HSE12s gives TaRuAs [F-43m] a calculated Eg of 1.34 eV.

HSE06 predicts that Pb₆MgSe₇ [No. 139] has a calculated Eg of 1.06 eV.

HISS gives Sc3Ti3Ru2Al4 [I4/mmm] (+4.5% shear strain between [100] and [001]) a calculated Eg of 0.00 eV.

TPSS predicts that lutetium tantalate (LuTaO₄) [No. 88] has a calculated Eg of 4.42 eV.

GFN1-xTB (tight binding) gives zinc-blende boron phosphide [No. 216] ([110] axis strained uniaxially by -1%) a calculated Eg of 1.99 eV. Measurements on unstrained BP (adamantine, F-43m) find a band gap of 2.0 eV (300 K).

mBJ predicts that ScAgCr2O8 [I-4m2] (at 5 GPa) has a calculated Eg of 0.84 eV.

optB88-vdW gives Y₅N₄ [No. 166] a calculated Eg of 0.00 eV.

HSE06 gives Au2SiSe3 [Cmc21] (remark: doubtful: it relaxed to a cell whose proportions differ from the given one's by over 8%) a calculated Eg of 2.51 eV.

HSE12 predicts that MgSrAu₂Zn₂ [No. 164] has a calculated Eg of 0.00 eV.

HSE06+D3(BJ) gives zirconium trisulfide (ZrS₃) [No. 11] (ε_biax = -3.6% in the (001) plane) a calculated Eg of 1.40 eV. Experimentally, unstrained ZrS3 (P21/m) has a band gap of 1.91 eV.

HSE06 predicts that Co5Ir [C2/m] has a calculated Eg of 0.00 eV.

HSE06 predicts that ZnAlAsS [No. 160] (at the lattice parameters of ZnAlPS) has a calculated Eg of 2.46 eV.

HSE12s predicts that Mg₄IrCuIn₂ [No. 187] has a calculated Eg of 0.00 eV.

r2SCAN predicts that RbZn₅ [No. 191] has a calculated Eg of 0.00 eV.

PBEsol gives NbRuIr [P63/mmc] a calculated Eg of 0.00 eV.

HSE06 predicts that Ru₂RhNiAl₄ [No. 25] ([100] axis strained uniaxially by -3%) has a calculated Eg of 0.00 eV.

HSE06+D3(BJ) gives Bi₃SbSe₆ [No. 6] a calculated Eg of 0.72 eV.

WC predicts that chalcopyrite silver aluminum sulfide has a calculated Eg of 1.81 eV. In the lab, AgAlS2 (I-42d) shows a band gap of 3.13 eV (chalcopyrite).

HSE06 gives lithium platinate (Li₂PtO₃) [No. 12] ([100] axis strained uniaxially by +2.25%) a calculated Eg of 3.72 eV. In the lab, unstrained Li2PtO3 (C2/m) shows a band gap of 2.3 eV (UV-visible reflectance).

HSE06 predicts that ordered Cd₀.₇₅Hg₀.₂₅Se₀.₇₅Te₀.₂₅ [No. 156] has a calculated Eg of 0.49 eV.

LDA predicts that In₄Al₃Sb₄As₃ [No. 160] (at the lattice parameters of Ga₄Al₃Sb₄As₃) has a calculated Eg of 0.00 eV.

ωB97X predicts that BaAs₂P [No. 12] has a calculated Eg of 5.22 eV.

r2SCAN+rVV10 predicts that V₃Se₂ [No. 139] has a calculated Eg of 0.00 eV.

GW (G0W0@PBE) predicts that KAuSe [No. 63] has a calculated Eg of 2.97 eV.